First-principles data

Q: What does HSE12s give for a (110)-oriented surface of PdCoLaSb2 (No. 129) (4.5-Å-thick slab)?
A: The calculated energy band gap is 0.00 eV.

Task: estimate the r2SCAN result for Ga2SiO (No. 43) (remark: doubtful: the gap is so narrow that the bands may be crossed or inverted).
Answer: calculated energy band gap 0.08 eV

Q: What does r2SCAN give for the (11-20) surface of ScPt4Al3 (R-3m) (8.6 Å film)?
A: The calculated energy band gap is 0.00 eV.

Task: estimate the HISS+SOC result for the (110) surface of Ba2SrCa (P4mm) (16.9 Å film).
Answer: calculated energy band gap 0.00 eV

Q: What does DD-r²SCANH give for Sr2SnO4 (Fddd)?
A: The calculated energy band gap is 5.39 eV.
As measured, Sr2SnO4 (Cmce) has an optical gap of 4.6 eV (roughly, at an unstated temperature, by optical absorption).

Task: estimate the HSE12s result for a (010)-oriented surface of NiCo4 (No. 71) (3.5-Å-thick slab).
Answer: calculated energy band gap 0.00 eV

Q: What does mBEEF give for a (11-20)-oriented surface of CrScAs2 (No. 166) (7.5-Å-thick slab)?
A: The calculated energy band gap is 0.00 eV.

Task: estimate the HSE06 result for a sheet of MnNiS4 (C2/m) (1 layer).
Answer: calculated energy band gap 0.59 eV

Q: What does HSEsol give for MnP-type MoAs (No. 62)?
A: The calculated energy band gap is 0.00 eV.

Task: estimate the LDA result for Cu2Fe4Zr3Hf (No. 1).
Answer: calculated energy band gap 0.00 eV

Task: estimate the r2SCAN result for a (110)-oriented surface of Sn2GeSi (No. 122) (H-terminated 4.3 Å slab).
Answer: calculated energy band gap 1.99 eV

Q: What does HSE06 give for a (010)-oriented surface of CuV3 (No. 65) (7.8-Å-thick slab)?
A: The calculated energy band gap is 0.00 eV.

Q: What does HSE06 give for the (010) surface of In5N2AsSb2 (Cm) (4.0 Å film)?
A: The calculated energy band gap is 2.12 eV.

Q: What does optPBE-vdW give for a (110)-oriented surface of Bi2LaSb2 (No. 63) (8.8-Å-thick slab)?
A: The calculated energy band gap is 0.00 eV.

Task: estimate the HSE06 result for ScNi2Ge2 (I4/mmm).
Answer: calculated energy band gap 0.00 eV

Q: What does HSE06 give for the (010) surface of Ca6Pt5Ag (Cmmm) (22.0 Å film)?
A: The calculated energy band gap is 0.00 eV.